PET-OMat-S (machine-learned potential) predicts that V3Re5 (space group P4/mmm) has a volume of 14.3 Å³/atom. PET-OMAD-S (machine-learned potential) gives CaAuAs (space group Amm2) a volume of 22.1 Å³/atom. mBEEF gives ZnTe (space group F-43m) a volume of 29.2 Å³/atom. In experiments on it, the volume is 28.22 Å³/atom (diffraction). hybrid DFT (HSE06) gives RhSn2 (space group I4/mcm) (+2% biaxial strain in the (001) plane) a volume of 19.9 Å³/atom. Measurements on unstrained RhSn2 (I4/mcm) find a volume of 19.25 Å³/atom (diffraction). MACE-MPA-0 (machine-learned potential) gives Cd2Be2STe3 (space group P-4m2) a volume of 26.4 Å³/atom. SevenNet-0 (machine-learned potential) gives Al2Co3Nb (space group P4/mmm) (at 5 GPa) a volume of 12.4 Å³/atom. r2SCAN+D3(BJ)-ATM predicts that Bi2Sr3Se6 (space group R-3m) has a volume of 29.9 Å³/atom. MS2 predicts that CdMgO2 (space group R-3m) (-1% biaxial strain in the (0001) plane) has a volume of 11.0 Å³/atom. DFT (PBEsol) predicts that Li6AsO5I (space group F-43m) has a volume of 12.0 Å³/atom. DFT (r2SCAN) gives Ag3TaSSe3 (space group R3m) (-0.75% biaxial strain in the (0001) plane) a volume of 29.4 Å³/atom. hybrid DFT (HSE06) gives WV2B6 (space group R-3m) a volume of 8.0 Å³/atom. CAM-B3LYP gives Na4H2O2BrCl (space group Pm) (-1% uniaxial strain along [010]) a volume of 16.0 Å³/atom.